Calculated properties

Within DFT-PBEsol, fluorite-type LuH2 (Fm-3m, No. 225) (+0.75% biaxial strain parallel to (001)) (remark: without LO-TO splitting) is found to have a highest optical phonon frequency at Γ of 1197 cm^-1. Experiment gives unstrained LuH2 (Fm-3m) a highest zone-centre phonon of 1200 cm⁻¹ (powder, Raman spectroscopy).

Within DFT-PBEsol, intermetallic TiAgAl2 (P4/mmm, No. 123) (remark: without LO-TO splitting) is found to have a highest optical phonon frequency at Γ of 337 cm^-1.

CaCN2 (R-3m, No. 166) (under 20 GPa pressure) was studied in DFT-PBEsol (remark: without LO-TO splitting), where its highest optical phonon frequency at Γ equals 2197 cm^-1. As measured, CaCN2 (R-3m) at ambient pressure has a highest zone-centre phonon of 2031 cm⁻¹ (powder, IR absorption).

Within MACE-MPA-0 (machine-learned potential), HfTaCN (P4/mmm) (on the lattice of TiTaCN) (remark: without LO-TO splitting) is found to have a highest optical phonon frequency at Γ of 637 cm^-1.

arsenopyrite-type RuAsS was studied in PET-OMAD-S (machine-learned potential) (remark: without LO-TO splitting), where its highest optical phonon frequency at Γ equals 449 cm^-1.

Within PET-OMat-S (machine-learned potential), LuN2 (Fm-3m) (remark: without LO-TO splitting) is found to have a highest optical phonon frequency at Γ of 396 cm^-1.

BN (F-43m) was studied in DFT-PBEsol (remark: without LO-TO splitting), where its highest optical phonon frequency at Γ equals 1047 cm^-1. Experiment gives it a highest zone-centre phonon of 1055 cm⁻¹ (zinc blende, UV Raman).

Within PET-OMAD-S (machine-learned potential), α-Ga2O3 (under 12 GPa pressure) (remark: without LO-TO splitting) is found to have a highest optical phonon frequency at Γ of 721 cm^-1. When Ga2O3 (corundum, R-3c) is measured, the highest zone-centre phonon is 686.7 cm⁻¹ (film, Raman scattering).

intermetallic NbRuCo2 (P4/mmm, No. 123) was studied in SevenNet-l3i5 (machine-learned potential) (remark: without LO-TO splitting), where its highest optical phonon frequency at Γ equals 229 cm^-1.

AgAl3 (P-6m2) was studied in PET-OMAD-S (machine-learned potential) (remark: without LO-TO splitting), where its highest optical phonon frequency at Γ equals 312 cm^-1.

O3-NaCoO2 (R-3m, No. 166) (under 10 GPa pressure) was studied in DFT-PBEsol (remark: without LO-TO splitting), where its highest optical phonon frequency at Γ equals 611 cm^-1. When NaCoO2 (R-3m) at ambient pressure is measured, the highest zone-centre phonon is 586 cm⁻¹ (powder, Raman scattering).

CsO3Cl (R3m, No. 160) was studied in DFT-PBEsol (remark: without LO-TO splitting), where its highest optical phonon frequency at Γ equals 899 cm^-1.